Crystal  Space group  System  Method  Remark  Result  experiment
calcite-type aluminum orthoborate  -  -  r²SCAN  -  atomic volume 7.9 Å^3/atom  volume = 7.91 Å³/atom (diffraction)
AgCLa  P21/c, no. 14  spin polarization neglected  r²SCAN+rVV10  -  crystal density 7.02 g/cc; crystal binding energy relative to isolated atoms 5.30 eV atom⁻¹; electronic DOS g(E_F) 0.373 per eV per atom  -
Al-doped 4H-SiC (N_Al = 10^18.9 cm⁻³, T_growth = 1525 °C, anion share = 1)  -  -  HSE06 defect energies with charge correction  -  acceptor level E_A 0.213 eV  -
EuFe2P2  I4/mmm, no. 139  (001) face  RPBE  -  energy of carbon adsorption with the revised Perdew–Burke–Ernzerhof (RPBE) functional 2.41 eV; energy of oxygen adsorption with the revised Perdew–Burke–Ernzerhof (RPBE) functional -1.25 eV; RPBE adsorption energy of C relative to that of O 3.67 eV  -
NdPtSb  P63/mmc, no. 194  -  r²SCAN  4f moments left out  magnetization M 0.00 μB/atom  -
Sn4Zr5  P63/mcm, no. 193  (11-22) face  r²SCAN  -  surface formation energy 1.37 J/m²  -
ZnTe co-doped with 10^19.1 cm⁻³ P and 10^20.7 cm⁻³ S and grown at 1000 °C with an anion share of 0.5  -  -  HSE (33% exact exchange) defect energies in mass action  -  base-10 logarithm of the hole concentration per cm³ 19.10; base-10 logarithm of the compensating charge per cubic centimeter 15.55; thermodynamic supersaturation -0.101 eV  -
scheelite-type O8PbThV2  I-4, no. 82  -  HSE  -  computed minimum direct energy gap 3.75 eV  -
Os2P3RuSc3  Amm2, no. 38  (102) face  RPBE  -  DFT-RPBE N2 dissociation barrier starting from the gas-phase molecule 0.86 eV; RPBE energy barrier for N2 dissociation from the molecularly adsorbed state 1.15 eV; RPBE energy of the N2 dissociation transition state relative to the gas-phase molecule and clean surface 0.86 eV; RPBE E_ads(N2, molecular) -0.29 eV; RPBE energy of N2 fragments coadsorbed on neighboring sites 0.28 eV  -
Al2Li2O5Zn  C2/m, no. 12  -  r²SCAN  -  ε_∞ (r2SCAN) 3.22  -
BiIO6  R3, no. 146  (11-26) face  r²SCAN+rVV10  -  semi-local DFT ionization potential (IP) 8.55 eV; EA (semi-local DFT) 6.97 eV  -
InP, doped with 10^16.72 cm⁻³ Zn, grown at 850 °C with anion share 0.48  -  -  Ours   (r²SCAN)  -  base-10 logarithm of the hole concentration per cm³ 16.71; acceptor level E_A 0.0331 eV; log10 of the solid solubility limit in atoms/cm³ 19.77; thermodynamic supersaturation -1.03 eV  -
BaCl10Pb4  R-3m, no. 166  -  r²SCAN+rVV10  -  E_form -1.74 eV atom⁻¹  -
K2SiF6:Mn⁴⁺  -  -  Ours   and PySCF (periodic CASCI)  -  ²E doublet excited-state energy 1.828 eV; ⁴T_2 Stokes shift 0.426 eV; emission energy E_em 1.828 eV  -
H2O6P2Si  P-3, no. 147  -  r²SCAN+rVV10  -  E_ST (hole) 0.62 eV; hole polaron level above the VBM 2.01 eV  -
N3NaSi2  Cmc21, no. 36  -  r²SCAN  -  E_form -1.22 eV atom⁻¹  -
1.4 µm of Al3GaAs3P, doped to 1e15 cm⁻³  -  -  GGA-PBEsol  -  ΔE vs. binaries 11.5 meV/atom  -
CuO2Pd  Pmmm, no. 47  -  r²SCAN  -  atomic volume 11.7 Å^3/atom  -
PTe2Zr2  R-3m, no. 166  -  vdW-DF3-opt2  -  crystal density 6.36 g/cc; formation energy ΔE_cp relative to the most competing phases -37 meV/atom; electronic DOS g(E_F) 0.41 per eV per atom  -
InGa3N4  P63mc  gap: G0W0, wavelength: 589, thickness: 500  r²SCAN with spin-orbit coupling, by independent particles and with the shift to G0W0's gap  -  difference in optical absorption threshold between polarizations including spin-orbit interaction 0.09 eV; absorption coefficient at 589 nm with SOC 0.00 per μm; solar cell efficiency limit η_max at 500 nm absorber thickness including spin-orbit interaction 12.4 %; ε_∞ (IPA+SOC) 5.29  -
Li3PO4 (lithium phosphate)  P63mc, no. 186  -  r²SCAN+rVV10  -  bulk modulus (K) 78 GPa; shear elastic modulus 42 GPa; Young modulus 107 GPa  -
Si: silicon with 1 B and 3 O added, and 1 Si removed, in charge state −1, structure 6a2f20  -  -  r²SCAN  -  energy relative to the starting structure -1.47 eV  -
calcium in Ga28In8N36 of thickness 10 nm  -  -  HSE06 multiphonon and radiative capture coefficients in Shockley-Read-Hall statistics  -  log10 of the nonradiative SRH lifetime -4.17 s  -
type-A NiSi2/Si interface with 1/3 ML of In in plane 2 and a doping concentration of 2.5 × 10²⁰ cm⁻³  -  -  GGA-PBEsol  -  separation work 2.54 J/m²; Fermi-level depth (in the slab's own bands) 0.0039 eV  -